{"formula": "CdCuO₂", "sg": "P4/mmm", "xc": "GGA-PBE", "mean density of states in a window of roughly ±0.2 eV centred on E_F [states/eV per atom]": 0.579, "Fermi-surface average of v_F [10⁵ m/s]": 3.523}
{"formula": "Fe2PO5", "sg": "Imma", "xc": "HSE06 hybrid DFT", "highest spin magnetic moment among all atomic sites [Bohr magnetons]": 3.988, "measured": "Fe2PO5 (Pnma): ordered moment = 4.22 μB (for Fe, the larger of two iron sites, at 12.1 K)"}
{"formula": "CoPt2Cu2", "sg": "R3m", "case": "-3% uniaxial strain along [11-20]", "xc": "GGA-PBEsol", "cell volume per atom [A^3/atom]": 12.8}
{"formula": "KLaZr2O6", "sg": "Amm2", "case": "at 4 GPa", "xc": "PBE0", "computed lowest direct band-gap energy E_dir [eV]": 5.853}
{"formula": "Fe₂Co₃Ni₂", "sg": "I4mm", "case": "+1.2% [110] uniaxial strain", "xc": "MEAM (force field)", "cell volume per atom [A^3/atom]": 11.3}
{"formula": "NbWMo", "sg": "P3m1", "case": "at a pressure of 4 GPa", "xc": "PET-OMat-S (machine-learned potential)", "cell volume per atom [A^3/atom]": 16.4}
{"formula": "RhMnS₄", "sg": "P2₁/c", "xc": "WC", "remark": "doubtful: it includes the strain energy of another functional's geometry", "ΔH_f [eV/atom]": -0.68}
{"formula": "proustite (Ag₃AsS₃)", "case": "-1.2% equibiaxial strain in (0001)", "xc": "GGA-PBE", "m_h* (harmonic average over directions) [m0]": 0.649, "ΔE vs. the undeformed cell [meV/atom]": 0.603, "mean in-plane normal stress in the tension-positive convention [GPa]": -0.349}
{"formula": "IrCu₃Al₈", "sg": "C2", "xc": "SevenNet-0 (machine-learned potential)", "cell volume per atom [A^3/atom]": 15.1}
{"formula": "YAu₂Tl", "sg": "Fm3̄m", "case": "at a pressure of 0.5 GPa", "xc": "PET-OMat-S (machine-learned potential)", "remark": "without LO-TO splitting", "highest Γ-point phonon frequency [cm^-1]": 96}
{"formula": "alpha-PbF2", "sg": "Pnma", "xc": "GGA-PBEsol", "computed band gap [eV]": 4.22, "measured": "PbF2 (cubic, Fm-3m): band gap = 5.0 eV"}
{"formula": "CuZnS₂", "sg": "Pmc2₁", "case": "-1.5% [100] uniaxial strain", "xc": "GGA-PBE", "cell volume per atom [A^3/atom]": 18.9}
{"formula": "B5P3Sb2", "sg": "R3m", "xc": "PET-OMAD-S (machine-learned potential)", "bulk modulus [GPa]": 134}
{"formula": "ferroelectric LiNbO₃", "sg": "R3c", "case": "+2.4% [0001] uniaxial strain", "xc": "HSE06@PBE", "computed lowest direct band-gap energy E_dir [eV]": 5.493, "measured": "unstrained LiNbO3 (R3c): smallest direct gap = 3.8 eV (single crystal, optical absorption)"}
{"formula": "Ba4SbNbS8", "sg": "C2/m", "xc": "SevenNet-l3i5 (machine-learned potential)", "G_Hill [GPa]": 17.53, "E_VRH [GPa]": 46.06}
{"formula": "Pb₂SSe", "sg": "P4/mmm", "case": "at a pressure of 2 GPa", "xc": "HSEsol", "computed band gap [eV]": 0.55, "measured": "PbS0.5Se0.5 (alloy, Fm-3m) at ambient pressure: band gap = 0.33 eV (300 K)"}
{"formula": "MnP-type WP", "sg": "Pnma", "case": "+0.5% uniaxial strain along [100]", "xc": "PET-MAD-S 1.6 (machine-learned potential)", "cell volume per atom [A^3/atom]": 14.6, "measured": "unstrained WP (Pnma): volume = 14.39 Å³/atom (diffraction)"}
{"formula": "wurtzite BN", "case": "+1% equibiaxial strain in (0001)", "xc": "DFT-LDA", "cell volume per atom [A^3/atom]": 5.9, "measured": "unstrained BN (F-43m): volume = 5.91 Å³/atom (diffraction)"}
{"formula": "GaAl₅N₆", "sg": "P3m1", "case": "constrained to the InAl₅N₆ lattice", "xc": "GGA-PBE", "computed lowest direct band-gap energy E_dir [eV]": 3.030}
{"formula": "Pd", "sg": "Fm-3m", "xc": "GGA-PBE", "bulk modulus [GPa]": 171, "measured": "bulk modulus = 189 GPa (isothermal)"}
{"formula": "Ag2CuAl", "sg": "P3m1", "case": "+1.6% uniaxial strain along [11-20]", "xc": "GGA-PBEsol", "mean density of states in a window of roughly ±0.2 eV centred on E_F [states/eV per atom]": 0.210, "ΔE vs. the undeformed cell [meV/atom]": 1.389, "stress along the uniaxial loading direction (positive for tension) [GPa]": 1.558}
{"formula": "Mg₂ZrTiO₆", "sg": "P4/mmm", "case": "P = 5 GPa, initial space group P4/mmm", "xc": "GGA-PBE", "computed band gap [eV]": 1.17}
{"formula": "In₂Al₃P₄As", "sg": "R3m", "xc": "GFN1-xTB (tight binding)", "elastic constant C44 [GPa]": 21.74, "Poisson's ratio ν_H in the Hill approximation": 0.323, "H_V (empirical estimate) [GPa]": 4.048, "speed of sound (longitudinal, polycrystalline) [km s⁻¹]": 5.322, "aggregate shear-wave velocity V_S [km s⁻¹]": 2.721, "θ_D^el [K]": 317.5}
{"formula": "Al₈C₃Sn₃", "sg": "C2/m", "case": "at a pressure of 5 GPa", "xc": "PET-OMAD-S (machine-learned potential)", "cell volume per atom [A^3/atom]": 16.4}